DFT results

Within SOGGA, Al2S3 (aluminum sulfide) [Cc] is found to have a volume of 20.9 Å³ per atom.

Ir2AuZn3 intermetallic [Cmmm] was studied in GGA-PBEsol, where its volume equals 13.9 Å³ per atom.

Y2In2S [R-3m] was studied in GGA-PBEsol, where its volume equals 25.5 Å³ per atom.

Within r2SCAN+D3(BJ), ZnAsSe [P-3m1] is found to have a volume of 25.2 Å³ per atom.

Within GGA-PBEsol, Ti2TaGe6 [C222] is found to have a volume of 15.6 Å³ per atom.

NiCuSb2 (nickel copper antimonide) [P-3m1] (+2% biaxial strain in the (11-20) plane) was studied in GGA-PBEsol, where its volume equals 18.2 Å³ per atom. Experiment gives unstrained NiCuSb2 (P-3m1) a volume of 18.26 Å³/atom (diffraction).

Rh3P3I5Cl [P31m] was studied in DFT-LDA, where its volume equals 23.7 Å³ per atom.

Ba2CdWO6 (barium cadmium tungsten oxide) [I4/m] (at 6 GPa) was studied in r2SCAN+D3(BJ)-ATM, where its volume equals 13.9 Å³ per atom.

Within vdW-DF-C09, Ba2MgS3 [P-3m1] is found to have a volume of 26.7 Å³ per atom.

Within r2SCAN+rVV10, CoInSi (cobalt indium silicide) [P21/m] is found to have a volume of 15.2 Å³ per atom.

Within r2SCAN+D3(BJ), RuGe2 (ruthenium germanide) [I4/mcm] is found to have a volume of 15.3 Å³ per atom.

Within r²SCAN, LaOF [F-43m] is found to have a volume of 15.7 Å³ per atom. When LaOF (R-3m) is measured, the volume is 15.96 Å³/atom (diffraction).

ordered Mg0.5Zn0.5Se0.5S0.5 [Pna21] was studied in HSE, where its volume equals 23.0 Å³ per atom.

Ti4Pt4In2BiSb [I-4] (+1.5% uniaxial strain along [110]) was studied in r2SCAN+D3(BJ)-ATM, where its volume equals 20.1 Å³ per atom.

Within r²SCAN, CuGa2Te4 (copper gallium telluride) [P-42m] is found to have a volume of 29.5 Å³ per atom.

K2NaI3 (potassium sodium iodide) [Immm] was studied in r²SCAN, where its volume equals 41.0 Å³ per atom.

Within GGA-PBEsol, PbSi4C5 [Imm2] is found to have a volume of 11.6 Å³ per atom.

Ba2RuRhGe2 (barium ruthenium rhodium germanide) [P-4m2] was studied in r²SCAN (remark: doubtful: it relaxed to a cell whose proportions differ from the given one's by over 8%), where its volume equals 29.3 Å³ per atom.

Within SevenNet-l3i5 (machine-learned potential), Ta5V [Cmmm] (+1.5% biaxial strain in the (010) plane) is found to have a volume of 17.7 Å³ per atom.

Hf3PtSe8 [P-3m1] (-1.6% biaxial strain in the (0001) plane) was studied in r2SCAN+D3(BJ), where its volume equals 23.8 Å³ per atom.

Within MS0, Sc4AsP2Te [Cmmm] is found to have a volume of 21.0 Å³ per atom.

MnRuNiAl intermetallic [F-43m] was studied in GGA-PBEsol, where its volume equals 12.4 Å³ per atom.

ordered BaZr0.5Ti0.5O3 [Fm-3m] (-1.5% uniaxial strain along [111]) was studied in MACE-MPA-0 (machine-learned potential), where its volume equals 14.1 Å³ per atom.

Mg2CdZnO4 [I-42m] was studied in rev-vdW-DF2, where its volume equals 13.1 Å³ per atom.

Within GGA-PBEsol, ZrTaAs2 (zirconium tantalum arsenide) [P-6m2] is found to have a volume of 18.7 Å³ per atom.

ordered In1.5Ga0.5S2Te [P1] was studied in SCAN+rVV10, where its volume equals 28.9 Å³ per atom.

Within r²SCAN, Ir3Ga2Al intermetallic [P4/mmm] is found to have a volume of 13.7 Å³ per atom.

Within SevenNet-0 (machine-learned potential), CaY2Cu intermetallic [P4/mmm] is found to have a volume of 28.4 Å³ per atom.

Within GGA-PBEsol, Pb2SnSTe2 [Imm2] (remark: doubtful: it relaxed to a cell whose proportions differ from the given one's by over 8%) is found to have a volume of 30.0 Å³ per atom.

Within r²SCAN, LuAl [Pm-3m] (-1.6% uniaxial strain along [001]) is found to have a volume of 21.2 Å³ per atom.

TlMgYCl6 [P312] was studied in HSE, where its volume equals 31.3 Å³ per atom.

Within mBEEF, Ti3PbB (titanium lead boride) [Pm-3m] is found to have a volume of 16.2 Å³ per atom.